Simulation summary

## CaYPd4Zn2 [P-6m2, #187]
r²SCAN results
volume per atom: 18.7 Å3/atom

## RbGeP [R3m]
r2SCAN+rVV10 results
volume per atom: 26.5 Å3/atom

## B20 nickel monosilicide [P2_13, #198], -1% biaxial strain in the (001) plane
AM05 results
volume per atom: 11.0 Å3/atom
experiment: unstrained NiSi (Pnma): volume = 12.15 Å³/atom (diffraction)

## NaLiZn2I6 [Cm, #8]
r²SCAN results
volume per atom: 35.5 Å3/atom